Compound & Symmetry & System & Theory & Remark & Result & lab value \\
\hline
face-centered cubic cobalt & - & - & GGA-PBEsol & - & bulk modulus 240 GPa & bulk modulus = 182 GPa (300 K) \\
InGa$_3$N$_3$Sb & P3m1, #156 & biaxially strained by -2% in the (0001) plane & GFN1-xTB (tight binding) & - & energy relative to the unstrained cell 8.455 meV/atom; mean in-plane stress, positive in tension -4.644 GPa & - \\
Ga$_3$AsP$_2$O$_{12}$ & C2, #5 & - & HSE06@PBE & - & theoretical smallest direct gap 6.023 eV & - \\
InAlPAs & P3m1, #156 & uniaxial strain ∥ [11$\bar{2}$0]: +3% & GW (G0W0 from PBE) & - & theoretical band gap 0.95 eV & - \\
MgHfO3 & R3c & - & HSE & - & theoretical smallest direct gap 6.942 eV & - \\
B2 IrAl & Pm-3m & - & GGA-PBE & - & Poisson's ratio (Hill average) 0.326; longitudinal speed of sound in a polycrystal 5.140 km/s; transverse speed of sound in a polycrystal 2.612 km/s; elastic Debye temperature 364.1 K & - \\
Cs$_3$La$_3$Si$_2$Cl$_4$ & Cc, #9 & - & PET-OMat-S+D3(BJ) (machine-learned potential) & - & bulk modulus 20 GPa & - \\
TiHfSi & P6$_3$/mmc, #194 & - & GGA-PBE & doubtful & density of states within about 0.2 eV of the Fermi level 0.389 states/eV per atom & - \\
MoReS$_2$Se$_2$ & P$\bar{6}$m2, #187 & - & optB86b-vdW & - & formation energy -0.57 eV per atom & - \\
BaO$_6$BrCl & Cc, #9 & - & GGA-PBEsol & - & shortest distance from Ba to its first shell of neighbours 2.731 Å; longest distance from Ba to its first shell of neighbours 2.973 Å & - \\
Ni$_3$Al$_4$ & C2/m, #12 & uniaxial strain ∥ [010]: +1% & DFT-LDA & - & theoretical band gap 0.00 eV & - \\
Mn3Sn & P63/mmc & +1.6% biaxial strain in the (0001) plane & GGA-PBEsol & doubtful & density of states within about 0.2 eV of the Fermi level 1.001 states/eV per atom; spin polarisation near the Fermi level 12.71 % & - \\
CsRbPdHgI6 & P4/nmm & - & GGA-PBE & - & volume 44.6 Å³ per atom & - \\
TaNbVN$_3$ & P3m1, #156 & uniaxial strain ∥ [0001]: +3% & revPBE & doubtful & density of states within about 0.2 eV of the Fermi level 0.085 states/eV per atom & - \\
TiAlN & P31m, #157 & - & r²SCAN & doubtful: it includes the strain energy of another functional's geometry & formation energy -0.87 eV per atom & - \\
Cs3Cr2O2F7 & C2/c & - & PBE+U & - & volume 19.5 Å³ per atom & - \\
magnesium diselenite & C2/c, #15 & - & GGA-PBEsol & - & bulk modulus 48 GPa & - \\
WReS$_4$ & P$\bar{6}$m2, #187 & at 1 GPa & rVV10 & - & volume 18.2 Å³ per atom & - \\
Ti$_2$GeO$_6$ & C222, #21 & - & HSE & - & theoretical smallest direct gap 5.322 eV & - \\
Ga$_5$AlAs$_5$P & P3m1, #156 & - & MACE-MPA-0 (machine-learned potential) & - & elastic constant C44 28.64 GPa; Poisson's ratio (Hill average) 0.295; Vickers hardness (empirical estimate) 5.235 GPa; longitudinal speed of sound in a polycrystal 5.059 km/s; transverse speed of sound in a polycrystal 2.728 km/s; elastic Debye temperature 317.9 K & - \\
barium peroxide & Pnma, #62 & at 1.5 GPa & LAK & doubtful & mean electron effective mass 1.79 electron masses & - \\
GeSiO4 & P321 & at 3 GPa & r²SCAN & - & mean electron effective mass 0.55 electron masses & - \\
ordered Mg$_{0.75}$Hg$_{0.25}$O & P2/m, #10 & - & SevenNet-0 (machine-learned potential) & - & bulk modulus 146 GPa & - \\
TiSnS$_4$ & C2/m, #12 & - & PBE+D3(BJ) & - & formation energy -0.91 eV per atom & - \\
Na3As-type Rb3As & P63/mmc & -1% biaxial strain in the (0001) plane & GGA-PBE & - & strain normal to the (0001) plane 0.365 % & - \\
RbBi2 & Fd-3m & - & DFT-LDA & - & formation energy -0.39 eV per atom & - \\
SnGeBi$_2$Sb$_2$Te$_8$ & P2, #3 & - & HSE & doubtful: the step to a band edge, which was taken from another method's bands, may not hold here & theoretical band gap 0.31 eV & - \\
CuMnSb & I$\bar{4}$m2, #119 & - & GGA-PBEsol & - & density of states within about 0.4 eV of the Fermi level 0.402 states/eV per atom; largest spin moment on one atom 3.728 μB & CuMnSb (F-43m): ordered moment = 3.8 μB (single crystal, for Mn, single-crystal neutron diffraction at low temperature) \\
Sr$_2$TiSnO$_6$ & P4/mmm, #123 & - & GGA-PBE & - & elastic constant C33 295.4 GPa; elastic constant C44 91.32 GPa & - \\
strontium aluminum tantalate & C2/m, #12 & - & HSEsol & - & theoretical smallest direct gap 5.111 eV & - \\
monoclinic RuLaBa2O6 & C2/m & - & GGA-PBEsol & - & largest spin moment on one atom 1.498 μB; energy relative to the P-1 structure -0.01 meV/atom & ordered moment = 1.96 μB (for Ru, give or take 0.1, by neutron diffraction) \\
GaZr & P$\bar{6}$m2, #187 & - & GGA-PBE & - & density 6.664 g/cm³; mean distance to the nearest neighbour 2.986 Å; lattice constant a 3.118 Å; lattice constant c 4.764 Å; mean distance from the Ga site to its 12 nearest neighbours 3.052 Å & - \\